crystal  space group  case  theory  result  lab value
TaTiN<sub>2</sub>  #187  -  DFT-PBEsol  orientationally averaged ρλ figure of merit 10.86 10⁻¹⁶ Ω m²; in-plane ρ<sub>0</sub> × λ (⊥ c) 16.61 10⁻¹⁶ Ω m²; ρ<sub>0</sub> × λ (∥ c) 6.413 10⁻¹⁶ Ω m²; Poisson's ratio (Voigt–Reuss–Hill average) 0.265; longitudinal sound velocity v<sub>l</sub> (polycrystalline) 7.240 km/s; transverse acoustic velocity v<sub>T</sub> in polycrystalline form 4.092 km/s  -
RhAl<sub>5</sub>Sc<sub>2</sub>  #139  -  DFT-PBEsol  longitudinal sound velocity v<sub>l</sub> (polycrystalline) 7.056 km/s; transverse acoustic velocity v<sub>T</sub> in polycrystalline form 4.198 km/s; Debye temperature (elastic) 545.8 K  -
hexagonal Na3P  P63/mmc  +1% biaxial strain in the (0001) plane  DFT-PBEsol  V/N 23.3 A^3/atom  unstrained Na3P (P63/mmc): volume 23.32 Å³/atom (165 K, diffraction)
B3SbAs2  Imm2  -  PET-OMAD-S (machine-learned potential)  V/N 14.9 A^3/atom  -